When Sc5AuZn4 (space group P4/mmm) is calculated with r2SCAN, the D(E_F) with spin-orbit interaction is 0.70 per eV per atom. We ran r²SCAN+rVV10 on Cs2ZnNp2S6 (space group C2/m) and found that its net magnetization is 0.0 μ_B/atom. We ran r2SCAN on La5AgIn4 (space group P4/mmm) and found that its incompressibility K is 49.0 GPa. We ran r2SCAN on Sc6Ag5Au (space group Cmmm) and found that its D(E_F) with spin-orbit interaction is 0.70 per eV per atom. We ran r2SCAN on CuSeS (space group Pmn21) and found that its occupation n_3d per Cu atom is 9.6, its centroid of the occupied Cu 3d PDOS (E_F = 0) is -2.77 eV, its occupation n_4p per Se atom is 4.3, its centroid of the occupied Se 4p PDOS (E_F = 0) is -4.01 eV, its occupation n_3p per S atom is 4.5 and its centroid of the occupied S 3p PDOS (E_F = 0) is -4.33 eV. Experimentally, SrCuScS3 (Cmcm) has a band gap of 2.24 eV (powder, diffuse reflectance). When SrCuScS3 (space group P21/m) is calculated with r²SCAN+SOC, the E_g (r2SCAN+SOC) is 0.70 eV. We ran r2SCAN on Ni2CuAl2 (space group C2/c) and found that its ΔE_f is -0.4 eV/atom. When PdIn4 (space group I4/mmm) is calculated with r2SCAN, the absorptive part of the interband relative permittivity at 3 eV is 6.3 and the absorptive part of the interband relative permittivity at 5 eV is 3.9.